Computed values

With r2SCANh, we obtain for Ba₂YInSe₅ [Cmc2₁, orthorhombic] an enthalpy of formation of -1.98 eV atom⁻¹.
With r2SCAN+D4, we obtain for AsTe [P3̄m1, trigonal] an enthalpy of formation of 0.04 eV atom⁻¹.
Calculations on Ba₂AuInO₄ [P4/mmm, tetragonal] with r2SCAN+rVV10 yield an enthalpy of formation of -2.15 eV atom⁻¹.
Calculations on VNi₆Al [P4/mmm, tetragonal] with r2SCAN+rVV10 yield an enthalpy of formation of -0.35 eV atom⁻¹.
With r2SCAN meta-GGA, we obtain for UNi₂Si₃ [I4/mmm, tetragonal] an enthalpy of formation of -0.56 eV atom⁻¹.
Calculations on Sc2BiTe [Pbcm] with r2SCAN+rVV10 yield an enthalpy of formation of -1.13 eV atom⁻¹.
Calculations on SrSiN₂ [P2₁/c, monoclinic] with r2SCAN meta-GGA yield an enthalpy of formation of -1.39 eV atom⁻¹.
Calculations on BaZnOTe [P6₃mc, hexagonal] with r2SCAN+rVV10 yield an enthalpy of formation of -1.85 eV atom⁻¹.
Calculations on Ba₅Bi₃ [P6₃/mcm, hexagonal] with r2SCAN meta-GGA yield an enthalpy of formation of -1.15 eV atom⁻¹.
Calculations on ReB2-type manganese diboride with r2SCAN meta-GGA yield an enthalpy of formation of -0.23 eV atom⁻¹. In the lab, MnB2 (P6/mmm) shows a formation enthalpy of -63.3 kJ/mol (298 K, solution calorimetry).
Calculations on L12 Cu3Al [Pm-3m] with r2SCAN meta-GGA yield an enthalpy of formation of -0.19 eV atom⁻¹. Experiment gives Cu3Al (phase not stated) a formation enthalpy of -16.8 kcal/mol (298 K).
With HSE06 hybrid DFT, we obtain for La₃Bi₅O₁₂ [I4̄3m, cubic] an enthalpy of formation of -2.09 eV atom⁻¹.
Calculations on Y16Co4Al48C [Imm2] (no spin) with r2SCAN meta-GGA yield an enthalpy of formation of -0.46 eV atom⁻¹.
With r2SCAN+rVV10, we obtain for Hg₇Cd₄MoTe₈S₄ [P1, triclinic] an enthalpy of formation of -0.23 eV atom⁻¹.
Calculations on Ba₁₆CrGe₁₆Si₁₅ [R3, rhombohedral] with r2SCAN meta-GGA yield an enthalpy of formation of -0.48 eV atom⁻¹.
With r2SCAN+rVV10, we obtain for arsenopyrite-type iridium dinitride an enthalpy of formation of 0.22 eV atom⁻¹.
With r2SCAN+rVV10, we obtain for Sc₂Te₅O₁₃ [P1̄, triclinic] an enthalpy of formation of -1.85 eV atom⁻¹.
Calculations on NaLa2TaO6 [P21/c] with r2SCAN meta-GGA yield an enthalpy of formation of -3.35 eV atom⁻¹.
Calculations on HfGeO4 [I41/a] with HSE06 hybrid DFT yield an enthalpy of formation of -2.68 eV atom⁻¹.
With r2SCAN meta-GGA, we obtain for rock-salt thorium nitride (nonmagnetic calculation) an enthalpy of formation of -1.73 eV atom⁻¹. In experiments on ThN (Fm-3m), the formation enthalpy is -90.6 kcal/mol (298 K, derived using literature Th3N4 formation enthalpy and assumed heat capacity change, N2 equilibrium pressure).
Calculations on CdVO₃Cl [Pnma, orthorhombic] with HSE06 hybrid DFT yield an enthalpy of formation of -1.94 eV atom⁻¹.
Calculations on UFeSi [Pnma, orthorhombic] with r2SCAN meta-GGA yield an enthalpy of formation of -0.36 eV atom⁻¹.
With r2SCAN meta-GGA, we obtain for KAu3Sn3 [Pmmn] an enthalpy of formation of -0.27 eV atom⁻¹.
With r2SCAN meta-GGA, we obtain for Y₁₅CoO₁₆(O₂)₈ [Cm, monoclinic] an enthalpy of formation of -3.06 eV atom⁻¹.
With r2SCAN meta-GGA, we obtain for Ag₂MgSiS₄ [Pc, monoclinic] an enthalpy of formation of -0.79 eV atom⁻¹.
Calculations on NiS₂O₆F₂ [P3̄, trigonal] with r2SCAN+U+rVV10 yield an enthalpy of formation of -1.63 eV atom⁻¹.
Calculations on Ag2GeTe3 [Cc] (no spin) with r2SCAN meta-GGA yield an enthalpy of formation of -0.09 eV atom⁻¹.
Calculations on Y₂Sc₆O [I4/mmm, tetragonal] with r2SCAN meta-GGA yield an enthalpy of formation of -0.60 eV atom⁻¹.
Calculations on V₃S₄ (trivanadium tetrasulfide) [P6₃/m, hexagonal] with r2SCAN meta-GGA yield an enthalpy of formation of -1.26 eV atom⁻¹.
With r2SCAN meta-GGA, we obtain for Sc₃P₂Se [P3̄m1, trigonal] an enthalpy of formation of -1.81 eV atom⁻¹.
With r2SCAN meta-GGA, we obtain for SrSmAlO₄ [I4mm, tetragonal] an enthalpy of formation of -3.44 eV atom⁻¹.
Calculations on Fe₅Co₆Al [Immm, orthorhombic] with r2SCAN meta-GGA yield an enthalpy of formation of -0.28 eV atom⁻¹.